First-principles data

## In5Ga3As8 (Pmm2), ordering with Pmm2 symmetry, 54% of pairs unlike
SevenNet-l3i5 (machine-learned potential) results
volume: 27 Å³/atom

## B4NP2As (P3m1), external pressure of 10 GPa
HSE results
volume: 10 Å³/atom

## TiFePb2O6 (Fm-3m)
GGA-PBEsol results
remark: doubtful
volume: 11 Å³/atom

## B2 NiMn (Pm-3m), -2% uniaxial strain along [001]
HSE results
volume: 13 Å³/atom
measured: unstrained NiMn (Pm-3m): volume = 13.23 Å³/atom (diffraction)

## HfPd (P4/nmm)
GGA-PBEsol results
volume: 18 Å³/atom

## MgZnPt6 (Fm-3m)
BEEF-vdW results
volume: 16 Å³/atom

## Mg2SnO4 (P-3m1)
GGA-PBEsol results
volume: 12 Å³/atom

## BaMgAg2V2O8 (P-3)
PET-OMat-S (machine-learned potential) results
volume: 14 Å³/atom